Simulation summary

Crystal, Symmetry, experiment, Theory, Remark, Result
yttrium hypocarbide electride, -, -, revPBE+D3, -, formation energy -0.3 eV/atom
Y2Fe14B, P42/mnm, "a = 8.757, c = 12.026 Å (tetragonal)", r²SCAN+D4, -, lattice constant a 8.709 Å; lattice constant c 11.954 Å
L12 Fe3Pt, No. 221, -, r²SCAN+D3, -, formation energy -0.1 eV/atom
MnBr2, P-3m1, a = 3.869 Å (CdI2 type), vdW-DF-cx, -, lattice constant a 3.806 Å; lattice constant c 6.269 Å
full-Heusler Ru2TiSi, -, -, r²SCAN0, -, volume 13 Å³/atom
GdScS3, Pnma, "a = 7.036, b = 9.457, c = 6.383 Å (diffraction, on the paper's own axes)", DFT (PBE), -, lattice constant a 7.067 Å; lattice constant b 9.547 Å
orthorhombic perovskite neodymium scandium oxide, -, -, DFT (PBE), -, elastic constant C33 273 GPa; elastic constant C44 82.3 GPa; elastic constant C66 97.9 GPa
La3Si2, No. 127, "a = 7.87, c = 4.5 Å", DFT (PBEsol), -, lattice constant a 7.832 Å; lattice constant c 4.365 Å
cubic perovskite potassium trifluoromanganate, -, -, optB88-vdW, -, formation energy -2.8 eV/atom
CsCl-type thallium monoiodide, No. 221, TlI (Cmcm): band gap 2.8 eV, r²SCANh, -, computed band gap 2.5 eV
CrB-type niobium monoboride, -, volume 11.39 Å³/atom (diffraction), PBE0, -, volume 11 Å³/atom
corundum-type dititanium trioxide, -, -, optB86b-vdW, -, spin moment of Ti 0.00 μB
copper monofluoride, No. 216, -, HSE06+D3, -, magnetic moment 0.0 μB/atom
CsCl-type caesium iodide, -, "a = 4.56 Å (CsCl type (B2), 298 K)", DFT-LDA, -, lattice constant a 4.402 Å
K2WO4, C2/m, volume 18.36 Å³/atom (diffraction), rVV10, -, volume 18 Å³/atom
orthorhombic silicon monophosphide, No. 36, "volume 20.64 Å³/atom (293 K, diffraction)", r²SCAN+rVV10, -, volume 21 Å³/atom
Sm4GaSbS9, No. 41, optical gap 2.23 eV (orthorhombic), r2SCAN meta-GGA, 4f levels left out, computed least direct gap 2.61 eV
Tl4PbTe3, No. 140, -, revPBE+D3, -, formation energy -0.3 eV/atom
Ca3Fe2Si3O12, No. 230, -, r²SCANh, -, computed band gap 3.4 eV
TlAsS2, P21/c, volume 25.65 Å³/atom (diffraction), DFT-LDA, -, volume 23 Å³/atom
monoclinic tungstia, No. 14, "formation enthalpy -200 kcal/mol, or -2.17 eV/atom", PBE0, -, formation energy -2.1 eV/atom
green phase BaYb2CuO5, -, -, r2SCAN meta-GGA, in its own antiferromagnetic order, magnetic moment 0.0 μB/atom
Tl3AsS4 fangite, -, volume 27.39 Å³/atom (diffraction), r2SCAN meta-GGA, -, volume 29 Å³/atom
lutetium monosilicide, No. 63, -, SCAN, -, volume 20 Å³/atom